Computed values

## delafossite CoPdO2 in No. 166, uniaxially strained by +2.4% along [11-20]
PBE results
a-axis length: 2.862 Å
c: 17.77 Å
crystallographic density D_x: 7.678 g/cm^3
nearest-neighbor distance averaged over all atoms: 1.932 Å
minimum first-shell coordination distance d_min of Pd: 2.009 Å
longest Pd–X distance (X = first-shell neighbor): 2.009 Å
observed: unstrained CoPdO2 (3R delafossite, R-3m): a = 2.83, c = 17.73 Å (300 K)

## Al4AsSb3 in No. 65, P = 4 GPa
r²SCAN results
a-axis length: 6.831 Å
unit-cell parameter b: 13.68 Å
c: 3.385 Å
crystallographic density D_x: 5.756 g/cm^3
nearest-neighbor distance averaged over all atoms: 2.837 Å
minimum first-shell coordination distance d_min of Al: 2.710 Å

## Ti2InCN2 in Cm
PBE results
a-axis length: 13.79 Å
unit-cell parameter b: 3.128 Å
c: 6.347 Å
crystallographic density D_x: 6.254 g/cm^3
nearest-neighbor distance averaged over all atoms: 2.134 Å
β angle of the conventional unit cell: 103.5 deg

## argutite (germanium dioxide), uniaxially strained by -1% along [001]
PBEsol results
a-axis length: 4.440 Å
c: 2.855 Å
crystallographic density D_x: 6.175 g/cm^3
nearest-neighbor distance averaged over all atoms: 1.875 Å
minimum first-shell coordination distance d_min of Ge: 1.875 Å
longest Ge–X distance (X = first-shell neighbor): 1.924 Å
observed: unstrained GeO2 (rutile, P42/mnm): a = 4.39, c = 2.86 Å, density = 6.2777 g/cm³ (298 K, X-ray density)

## Co3RuSi8 in No. 166
PBE results
a-axis length: 3.788 Å
c: 38.79 Å
crystallographic density D_x: 5.193 g/cm^3
nearest-neighbor distance averaged over all atoms: 2.313 Å
minimum first-shell coordination distance d_min of Si: 2.262 Å
longest Si–X distance (X = first-shell neighbor): 2.712 Å

## WMoSe2Te2 in P-6m2
rev-vdW-DF2 results
a-axis length: 3.418 Å
c: 13.55 Å
crystallographic density D_x: 8.390 g/cm^3
nearest-neighbor distance averaged over all atoms: 2.643 Å

## GaInSc2O6 in No. 146
PBEsol results
a-axis length: 5.301 Å
c: 14.00 Å
crystallographic density D_x: 5.418 g/cm^3
nearest-neighbor distance averaged over all atoms: 2.018 Å

## SbTaSe4 in No. 187, biaxial ε_∥ = -1%, (0001) plane
PBE+D3(BJ) results
a-axis length: 3.486 Å
c: 13.08 Å
crystallographic density D_x: 7.462 g/cm^3
nearest-neighbor distance averaged over all atoms: 2.693 Å
minimum first-shell coordination distance d_min of Se: 2.611 Å
longest Se–X distance (X = first-shell neighbor): 2.775 Å

## Al2Ni in No. 12, biaxial ε_∥ = -2.25%, (001) plane
PBEsol results
a-axis length: 12.52 Å
unit-cell parameter b: 2.773 Å
c: 4.523 Å
crystallographic density D_x: 4.842 g/cm^3
nearest-neighbor distance averaged over all atoms: 2.444 Å
minimum first-shell coordination distance d_min of Ni: 2.435 Å

## Li2AgHF2 in P-3m1, +1.5% biaxial strain in the (0001) plane
PBEsol results
a-axis length: 2.949 Å
c: 8.082 Å
crystallographic density D_x: 4.385 g/cm^3
nearest-neighbor distance averaged over all atoms: 2.096 Å
minimum first-shell coordination distance d_min of H: 2.073 Å
longest H–X distance (X = first-shell neighbor): 2.073 Å

## sarcopside-type Ni3P2O8 in P21/c, at 6 GPa
PBEsol results
a-axis length: 5.660 Å
unit-cell parameter b: 4.605 Å
c: 9.897 Å
crystallographic density D_x: 4.715 g/cm^3
nearest-neighbor distance averaged over all atoms: 1.649 Å
minimum first-shell coordination distance d_min of P: 1.528 Å
observed: Ni3P2O8 (P21/c): a = 5.831, b = 4.698, c = 10.11 Å (powder X-ray Rietveld refinement, on the paper's own axes)

## V2Ba5SbO10 in No. 8
PBE+U results
a-axis length: 7.950 Å
unit-cell parameter b: 8.070 Å
c: 10.31 Å
β angle of the conventional unit cell: 112.5 deg

## CsAuBr2Cl in Cm, +2% biaxial strain in the (100) plane
PBEsol results
a-axis length: 10.66 Å
unit-cell parameter b: 10.95 Å
c: 7.853 Å
crystallographic density D_x: 5.364 g/cm^3
nearest-neighbor distance averaged over all atoms: 2.686 Å
minimum first-shell coordination distance d_min of Cs: 3.761 Å

## YHf2Zr in Pmm2
PBEsol results
a-axis length: 3.246 Å
unit-cell parameter b: 5.130 Å
c: 5.666 Å
crystallographic density D_x: 9.453 g/cm^3
nearest-neighbor distance averaged over all atoms: 3.144 Å
minimum first-shell coordination distance d_min of Hf: 3.119 Å

## MnTb4Sb2 in No. 87
PBE results
a-axis length: 11.71 Å
c: 5.756 Å

## GaIn2As2Sb in No. 8
r²SCAN results
a-axis length: 14.34 Å
unit-cell parameter b: 4.311 Å
c: 6.117 Å
crystallographic density D_x: 5.534 g/cm^3
nearest-neighbor distance averaged over all atoms: 2.566 Å
β angle of the conventional unit cell: 115.0 deg